First-principles data

DFT (PBEsol) gives cubic perovskite BaSiO3 (Pm-3m) (remark: doubtful: two programs disagree under PBEsol) a formation energy of -2.7 eV per atom. When BaSiO3 (P212121) is measured, the formation enthalpy is -1610 kJ/mol.

r2SCAN meta-GGA predicts that Ni3PO7 (R3m) (remark: not the ground state; doubtful) has a density of states within about 0.4 eV of the Fermi level of 0.550 states/eV per atom.

HSE06+D3(BJ) gives C6H22Br4N2Sn (P-1) (2 GPa) a calculated smallest direct gap of 5.332 eV.

SCAN predicts that FeB-type MnB (biaxial ε_∥ = +0.75%, (010) plane) has a density of states within about 0.2 eV of the Fermi level of 0.221 states/eV per atom, a spin polarisation near the Fermi level of -30.36 % and a largest spin moment on one atom of 2.307 μB.

r2SCAN+D3(BJ) gives C10H6As4O4 (Fmmm) (biaxial ε_∥ = -1.2%, (001) plane) a lattice constant a of 6.408 Å, a lattice constant b of 11.73 Å, a lattice constant c of 18.33 Å, a density of 2.361 g/cm³, a mean distance to the nearest neighbour of 1.272 Å and a shortest distance from H to its first shell of neighbours of 0.974 Å.

PET-MAD-S 1.6 (machine-learned potential) gives Cu4Ga4SeSTe6 (Pm) (remark: without LO-TO splitting) a highest zone-center phonon of 258 cm⁻¹.

PET-OMAD-S (machine-learned potential) predicts that CdSnAs2 (Amm2) has a formation energy of 0.0 eV per atom. Experimentally, CdSnAs2 (I-42d) has a formation enthalpy of -60.7 kJ/mol.

HSE06+D3 gives C18H10S4 (P-1) (4 GPa) a calculated band gap of 1.3 eV.

r2SCAN+rVV10 predicts that Nb3VAu2 (P-1) has a formation energy of -0.1 eV per atom.

r2SCAN meta-GGA gives BaSr2Hg4 (Immm) a lattice constant a of 4.313 Å, a lattice constant b of 5.033 Å, a lattice constant c of 21.32 Å, a density of 8.003 g/cm³, a mean distance to the nearest neighbour of 3.172 Å and a shortest distance from Ba to its first shell of neighbours of 3.621 Å.

r2SCAN meta-GGA gives CdHg3Zn4Te8 (P3m1) a bulk modulus of 44 GPa.

HSEsol predicts that Ti2Ag3 (I4/mmm) (5 GPa) has a volume of 16 Å³ per atom.

rMS-RPBEl predicts that Cr2TiTa2C5 (R3m) has a density of states within about 0.2 eV of the Fermi level of 0.337 states/eV per atom, a spin polarisation near the Fermi level of 29.75 % and a largest spin moment on one atom of 2.291 μB.

SevenNet-0+D3(BJ) (machine-learned potential) gives Sr3Al3Ge2TaO14 (P321) an elastic constant C44 of 54.04 GPa, a Poisson's ratio (Hill average) of 0.296, a longitudinal speed of sound in a polycrystal of 5.688 km/s, a transverse speed of sound in a polycrystal of 3.064 km/s and an elastic Debye temperature of 430.0 K.

r2SCAN meta-GGA gives CoPdAu2Sn4 (C2/m) (biaxial ε_∥ = -1.6%, (100) plane) a longest distance from Au to its first shell of neighbours of 2.897 Å and a strain normal to the (100) plane of 1.400 %.

r2SCAN meta-GGA gives CsY2Br7 (Cmmm) a volume of 36 Å³ per atom.

MS-PBEl predicts that Y3ScGeBiS2 (Pm) has a density of states within about 0.2 eV of the Fermi level of 0.274 states/eV per atom.

PBEsol+D3(BJ) predicts that Bi2Te3 (C2/m) has a calculated smallest direct gap of 0.297 eV. As measured, Bi2Te3 (R-3m) has a smallest direct gap of 0.18 eV.

EAM (force field) gives ZrPt6Al (P4/mmm) a volume of 16 Å³ per atom.

r2SCAN+rVV10 gives C3H3IO2 (Cmce) (0.5 GPa) a volume of 13 Å³ per atom. Measurements on C3H3IO2 (Cmce) at ambient pressure find a volume of 13.97 Å³/atom (213 K, diffraction).

r2SCAN meta-GGA predicts that Mn5FePt2Ni8 (P-1) (remark: doubtful: this method may have relaxed the cell to another structure than the given one) has a volume of 12 Å³ per atom.

r2SCAN meta-GGA gives HfZr5Se6 (P-62m) a volume of 23 Å³ per atom.

HSE06 hybrid DFT gives Cu2ZnGeSTe3 (Cm) (biaxial ε_∥ = +1.2%, (001) plane) (remark: doubtful) a calculated smallest direct gap of 0.645 eV.

rVV10 predicts that C7H4BrNO (P21) (at 4 GPa) has a calculated band gap of 2.3 eV.

r2SCAN meta-GGA gives Ge10Sn3SiC2 (Cm) a shortest distance from Si to its first shell of neighbours of 2.029 Å and a longest distance from Si to its first shell of neighbours of 2.029 Å.

HSE06 hybrid DFT predicts that β-WB (Cmcm) (uniaxially strained by +1.6% along [010]) has a calculated band gap of 0.0 eV. Experimentally, unstrained WB (β, orthorhombic Bf CrB-type, Cmcm) has a band gap of 0 eV (metallic, no gap).

r2SCAN meta-GGA gives Ti2Tl3 (Fdd2) a formation energy of 0.2 eV per atom.

mBJ predicts that SrRuFeO6 (P-31c) (biaxial ε_∥ = -4.5%, (0001) plane) has a largest spin moment on one atom of 2.165 μB.

DFT (PBEsol) predicts that Zr2Ru3IrSi2Ge (Amm2) has a formation energy of -0.7 eV per atom.

r2SCAN meta-GGA gives Sc2CuInO5 (P3m1) a formation energy of -2.5 eV per atom.

r2SCAN meta-GGA gives Sr2TeSe2 (I4/mmm) (at 1 GPa) an electron effective mass of 0.31 electron masses.

PET-OMat-S (machine-learned potential) predicts that Pt3Cu7 (Cm) has a formation energy of -0.1 eV per atom.